{"formula": "Ag3Cu4", "sg": "R-3m", "case": "(11-20) surface, 6.8 Å film", "xc": "r²SCAN", "remark": "doubtful: the k-mesh, or the interpolation on it, may be too coarse", "electronic DOS in a window of about ±0.2 eV centered on the Fermi energy [states/eV per atom]": 0.327}
{"formula": "chalcopyrite CuBSe2", "sg": "#122", "case": "substitutional Pd impurity at the Cu site (PdCu), 6.25% Pd", "xc": "DD-RSH-CAM", "calculated energy of the lowest unoccupied state relative to the highest occupied state [eV]": 1.576, "total magnetic moment per cell [μB]": 1, "highest spin magnetic moment among all atomic sites [μB]": 0.578}
{"formula": "L12 VCo3(111)", "case": "4.0 Å film", "xc": "r²SCAN", "remark": "doubtful", "surface energy [J m⁻²]": 2.21}
{"formula": "Sc4TiN4", "sg": "#87", "case": "substitutional La impurity at the Sc site (LaSc), 1 in 16", "xc": "HSE", "electronic DOS in a window of about ±0.4 eV centered on the Fermi energy [states/eV per atom]": 0.342}
{"formula": "In12Ga2SnP13", "sg": "R3", "xc": "r²SCAN", "unit cell dimension a [Å]": 10.99, "unit-cell edge length c [Å]": 20.51}
{"formula": "Co2WSi3", "sg": "#115", "xc": "CAM-B3LYP", "calculated maximum gap around the Fermi energy [eV]": 2.961, "calculated energy of the lowest unoccupied state relative to the highest occupied state [eV]": 2.961}
{"formula": "ZrRu2SiGe", "sg": "#107", "xc": "HISS", "calculated Eg [eV]": 0.00}
{"formula": "V2MoAu(001)", "sg": "#129", "case": "12.3 Å film", "xc": "HSE03", "calculated Eg [eV]": 0.00}
{"formula": "w-aluminum nitride", "xc": "r²SCAN+D3(BJ)-ATM", "calculated maximum gap around the Fermi energy [eV]": 4.938, "calculated energy of the lowest unoccupied state relative to the highest occupied state [eV]": 4.938, "lab value": "band gap = 6.2 eV (2H, direct)"}
{"formula": "K2BC3N3", "sg": "#43", "xc": "DD-r²SCANH", "calculated energy of the lowest unoccupied state relative to the highest occupied state [eV]": 5.195}
{"formula": "VW2MoSi8", "sg": "#123", "xc": "HSE", "electronic DOS in a window of about ±0.4 eV centered on the Fermi energy [states/eV per atom]": 0.179}
{"formula": "Pt5PdTe12", "sg": "#12", "case": "substitutional Cl impurity at the Te site (ClTe) (site 1 of 4), 1 in 24", "xc": "HSE06+D3(BJ)", "electronic DOS in a window of about ±0.4 eV centered on the Fermi energy [states/eV per atom]": 0.288}
{"formula": "Bi2Sb2SeTe5", "sg": "#12", "xc": "rVV10", "calculated energy of the lowest unoccupied state relative to the highest occupied state [eV]": 0.024}
{"formula": "CsBi2Br7", "sg": "P-1", "case": "Sn substituting for Bi (site 2 of 2), 1 in 8", "xc": "GGA-PBEsol", "substitutional energy [eV]": 0.52}
{"formula": "cesium lead iodide (CsPbI3)", "sg": "#63", "case": "(110) surface plane, 9.0 Å film", "xc": "GGA-PBEsol", "ionization potential (IP) [eV]": 5.60, "lab value": "CsPbI3 (orthorhombic perovskite, Pnma): ionisation energy = 6.25 eV (film, UPS with fitted band onset)"}
{"formula": "Ti2AgAl3", "sg": "#12", "case": "substitutional Cu impurity at the Ag site (CuAg), 1 in 6", "xc": "r²SCAN", "unit cell dimension a [Å]": 3.941, "b [Å]": 12.37, "unit-cell edge length c [Å]": 3.909, "avg. dopant–NN distance (12 neighbors) [Å]": 2.788, "per-atom volume change ΔV/V0 [%]": -1.025}
{"formula": "HfTiGe", "sg": "#157", "case": "neutral Ti vacancy (VTi), 27-atom cell", "xc": "HSE", "electronic DOS in a window of about ±0.4 eV centered on the Fermi energy [states/eV per atom]": 0.522}
{"formula": "Hf2NiZnN", "sg": "P4/nmm", "case": "(101) surface, 13.0 Å film", "xc": "vdW-DF3-opt1", "E_vac − EF [eV]": 4.41}
{"formula": "Ba2LaTaO6", "sg": "#148", "case": "substitutional Mg impurity at the Ba site (MgBa), 1 in 6", "xc": "HSE", "unit cell dimension a [Å]": 6.041, "unit-cell edge length c [Å]": 14.74, "avg. dopant–NN distance (3 neighbors) [Å]": 2.260, "per-atom volume change ΔV/V0 [%]": -3.609}
{"formula": "Pd4MgAl3", "sg": "#229", "xc": "HSE", "remark": "doubtful: it includes the strain energy of another functional's geometry", "ΔHf [eV atom⁻¹]": -1.02}
{"formula": "Zr3CuAl3Ge2", "sg": "#189", "case": "substitutional Si impurity at the Ge site (SiGe), 1 in 6", "xc": "HSE", "electronic DOS in a window of about ±0.4 eV centered on the Fermi energy [states/eV per atom]": 0.256}
{"formula": "BeZn2Te3", "case": "thin film exposing the (100) face, about 8 Å thick ({110} on the underlying cubic axes), with Se for the outermost Te", "xc": "GGA-PBEsol", "ionization potential (IP) [eV]": 5.44}
{"formula": "MgCdZn2Te4", "sg": "#38", "case": "substitutional In impurity at the Zn site (InZn), 1 in 8", "xc": "r²SCAN+SOC", "remark": "doubtful: it includes the strain energy of another functional's geometry", "substitutional energy [eV]": 1.06}
{"formula": "YCu4Ga", "sg": "Cmmm", "case": "neutral Y vacancy, 36-atom cell, from the pure elements", "xc": "PET-OMAD-S (machine-learned potential)", "E_form [eV]": 3.50}
{"formula": "BaCuSe2(001)", "sg": "#129", "case": "9.4 Å film", "xc": "r²SCAN", "electronic DOS in a window of about ±0.2 eV centered on the Fermi energy [states/eV per atom]": 0.489}
{"formula": "Co5Pd3", "sg": "#139", "case": "neutral Co vacancy (VCo) (next to 8 Co and 4 Pd), 32-atom cell, Pd-rich", "xc": "GAM", "remark": "doubtful: it includes the strain energy of another functional's geometry", "E_form [eV]": 2.22}
{"formula": "RbScTe2", "sg": "#160", "case": "neutral Rb self-interstitial (Rb_{i}), 28-atom cell", "xc": "r²SCAN", "maximum displacement of a host atom from its unrelaxed position [Å]": 0.577}
{"formula": "Ca2Rh3PtSn4", "sg": "#115", "case": "neutral Pt-on-Rh antisite defect (PtRh) (4-fold site), 30-atom cell, from the pure elements", "xc": "MACE-MPA-0 (machine-learned potential)", "remark": "doubtful: it relaxed to a cell whose proportions differ from the given one's by over 8%", "E_form [eV]": -0.20}
{"formula": "Ba2AlTe4", "sg": "#11", "case": "neutral Al vacancy (VAl), 28-atom cell", "xc": "AM05", "remark": "doubtful", "electronic DOS in a window of about ±0.4 eV centered on the Fermi energy [states/eV per atom]": 0.727}
{"formula": "PdAuIn2", "sg": "#123", "case": "substitutional Mn impurity at the Pd site (MnPd), 1 in 8", "xc": "GGA-PBEsol", "electronic DOS in a window of about ±0.4 eV centered on the Fermi energy [states/eV per atom]": 0.309, "spin polarization near the Fermi level [%]": -12.20, "total magnetic moment per cell [μB]": 3.14, "highest spin magnetic moment among all atomic sites [μB]": 3.276}
{"formula": "K3Ni2F7", "sg": "I4/mmm", "case": "O substituting for F (site 3 of 3), 1 in 14", "xc": "r²SCAN0", "remark": "not the ground state", "calculated energy of the lowest unoccupied state relative to the highest occupied state [eV]": 3.977, "total magnetic moment per cell [μB]": 9, "highest spin magnetic moment among all atomic sites [μB]": 1.857}
{"formula": "Ga2AlAsSb2", "sg": "#6", "case": "substitutional Sn impurity at the Ga site (SnGa) (site 3 of 4), 1 in 8", "xc": "HSE", "remark": "doubtful: it includes the strain energy of another functional's geometry", "substitutional energy [eV]": 1.33}